Cs2CrO4 (space group Pnma) was studied in vdW-DF3-opt2, where its lattice constant a equals 8.372 Å, its lattice constant b equals 6.240 Å and its lattice constant c equals 11.100 Å. In experiments on it, a = 8.363, b = 6.226, c = 11.135 Å (diffraction, on the paper's own axes).

lanthanum ferrite perovskite (space group Pnma) (at the r2SCAN+U geometry) was studied in r²SCAN+U with independent particles and HSE06's gap, where absorption reaches 1 per μm, where its calculated optical gap equals 3.75 eV.

Within HSEsol, inverse spinel cobalt gallate (space group Imma) is found to have a calculated band gap of 2.6 eV. Measurements on CoGa2O4 (spinel, Fd-3m) find an optical gap of 3.55 eV (single crystal, pseudo-direct, optical absorption).

cubic elpasolite Cs₂KMnF₆ was studied in LAK, where its calculated band gap equals 1.2 eV.

post-perovskite CaPtO₃ was studied in BEEF-vdW, where its lattice constant a equals 3.193 Å, its lattice constant b equals 10.047 Å and its lattice constant c equals 7.462 Å. When CaPtO3 (Cmcm) is measured, a = 3.126, b = 9.92, c = 7.351 Å (on the paper's own axes).

Within r²SCAN+D3, body-centered cubic silver phosphate is found to have a formation energy of -1.2 eV/atom. Experiment gives it a formation enthalpy of -990 kJ/mol, or -1.28 eV/atom (cubic, 298 K).

cubic boron arsenide was studied in r²SCAN-L (remark: without LO-TO splitting), where its highest zone-center phonon frequency equals 680 cm-1. In experiments on it, the highest zone-centre phonon is 698 cm⁻¹ (zinc blende, single crystal, 294 K, Raman spectroscopy).

CsCu₂I₃ (space group Cmcm) was studied in r2SCAN meta-GGA, where its lattice constant a equals 10.148 Å, its lattice constant b equals 13.390 Å and its lattice constant c equals 6.309 Å. Measurements on it find a = 10.505, b = 13.147, c = 6.072 Å (diffraction, on the paper's own axes).

Within revPBE+D3, galenobismutite (PbBi₂S₄) is found to have a calculated least direct gap of 1.20 eV.

ThO2 (space group Fm-3m) was studied in B3LYP, where its calculated band gap equals 6.5 eV. Experimentally, it has a band gap of 5.4 eV (fluorite (cubic), single crystal, spectroscopic ellipsometry).

Within DFT (PBE), cubic ceria is found to have a static dielectric constant of 32. As measured, it has a static permittivity of 21.2.

Within DFT (PBEsol), B20 PdGa is found to have a lattice constant a of 4.880 Å. Experimentally, it has a = 4.89 Å (FeSi type).

gold (space group Fm3̄m) was studied in r²SCAN+rVV10, where its longitudinal speed of sound equals 3.22 km/s, its transverse speed of sound equals 1.07 km/s and its Debye temperature equals 139 K. In experiments on it, the longitudinal speed of sound is 3200 m/s (typical value), the transverse speed of sound is 1200 m/s (293 K, hard drawn) and the Debye temperature is 165 K (fcc, 0 K, calorimetric).

P-phase NaNbO3 (space group Pbcm) was studied in MS2, where its volume equals 12 Å³/atom. In experiments on NaNbO3 (Pbcm), the volume is 11.89 Å³/atom (diffraction).

Within DFT (PBE), CsCl-type ZrIr is found to have a lattice constant a of 3.305 Å. In experiments on it, a = 3.318 Å (diffraction).

Within r2SCAN meta-GGA, alpha-indium(I) chloride (space group P2₁3) is found to have a lattice constant a of 12.360 Å. Experimentally, it has a = 12.37 Å (cubic).